Computed values

Calculations on V2Zn5In (C222) with HSE12s yield a calculated bandgap energy of 0.00 eV. With HSE, we obtain for BaSr2Zn3O6 (C2) (at 3 GPa) a calculated bandgap energy of 3.98 eV. Calculations on Si3N (P6322) with HSE yield a calculated bandgap energy of 0.00 eV. Calculations on BaZrN2 (P4/nmm) (at 16 GPa) with DD-PBE0 yield a calculated bandgap energy of 1.81 eV. Measurements on BaZrN2 (P4/nmm) at ambient pressure find a band gap of 1.97 eV (polycrystal, optical absorption edge). Calculations on InGa6P7 (R3m) (+2% biaxial strain in the (0001) plane, other dimensions held) with DSH+SOC yield a calculated bandgap energy of 1.91 eV. With GLLB-SC, we obtain for CsS (Immm) a calculated bandgap energy of 3.94 eV. Calculations on Cs2AuCl (Fm-3m) with HSEsol yield a calculated bandgap energy of 3.73 eV. With HISS+SOC, we obtain for K2GeCl6 (I4/m) a calculated bandgap energy of 3.93 eV. With DFT-LDA, we obtain for BaAlBO3F2 (P63/m) a calculated bandgap energy of 6.22 eV. When BaAlBO3F2 (P-62c) is measured, the optical gap is 7.52 eV (UV absorption edge). Calculations on InSiTe3 (P-31m) with HSE06+D3 yield a calculated bandgap energy of 1.04 eV. With revM06, we obtain for CuInTe2 (I-42d) a calculated bandgap energy of 2.51 eV. In experiments on it, the band gap is 1.0 eV. Calculations on ordered MnIn0.5Ga0.5 (P4/mmm) (on the lattice of Ti2InGa) with HSE yield a calculated bandgap energy of 0.00 eV. Calculations on Rb2TeBr5Cl (I4) with HSE yield a calculated bandgap energy of 2.68 eV. With HSE, we obtain for Zr2SnPtS8 (P3m1) a calculated bandgap energy of 1.35 eV. Calculations on WN (P63/mmc) with MS-PBEl yield a calculated bandgap energy of 0.00 eV. With HSEsol+SOC, we obtain for Cs2ZnF4 (I4/mmm) (on the lattice of Fr2ZnF4) a calculated bandgap energy of 6.68 eV. With HISS, we obtain for TaAu4 (I4/m) a calculated bandgap energy of 0.00 eV. With r²SCAN, we obtain for HfZrO4 (C2/m) a calculated bandgap energy of 4.70 eV. Calculations on CsYS2 (P63/mmc) with PBEsol+SOC yield a calculated bandgap energy of 2.00 eV. Calculations on SrRuGa (P4/nmm) with PBEsol+DMFT yield a calculated bandgap energy of 0.00 eV. Calculations on Ra2YMoO6 (Fm-3m) (+1.5% biaxial strain in the (001) plane) with HSE yield a calculated bandgap energy of 0.00 eV. With HSE, we obtain for Co3Al (Pm-3m) a calculated bandgap energy of 0.00 eV. Calculations on Sc2SnSiO7 (Cm) (on the lattice of Sc2SnGeO7) with HSE yield a calculated bandgap energy of 5.61 eV. With HSEsol, we obtain for B2 VRu (Pm-3m) a calculated bandgap energy of 0.00 eV. Experiment gives it a band gap of 0 eV (CsCl type, a metal, no gap).